Calculated properties

According to DFT-LDA, ordered TaW0.5Mo0.5 (space group P4mm, tetragonal) has an electronic density of states near the Fermi level (within about 0.2 eV) of 0.580 states/eV per atom and an average Fermi velocity of 7.430 10⁵ m/s.
At the PBEsol0 level, CsTiO6I (space group P312) (-3% biaxial strain in the (0001) plane) shows a computed energy gap of 4.7 eV.
According to HSE06 hybrid DFT, 2H-Ge (shear strain of +1.5% between the [0001] and [11-20] directions) has a computed direct gap Eg,dir of 0.305 eV.
When unstrained Ag2GeS3 (Cmc21) is measured, the volume is 22.06 Å³/atom (diffraction). According to DFT (PBEsol), Ag2GeS3 (space group Cc, monoclinic) (-0.5% isotropic strain within the (010) plane) has a cell volume per atom of 21 A^3/atom.